How well do first-principles methods describe CsEuS2 (P63/mmc)?

Lattice constant a. Measurements give 4.131 Å. Calculations give 4.145 Å with DFT-PBEsol.

Lattice constant c. In the lab it is 15.991 Å. Calculations give 15.75 Å with DFT-PBEsol.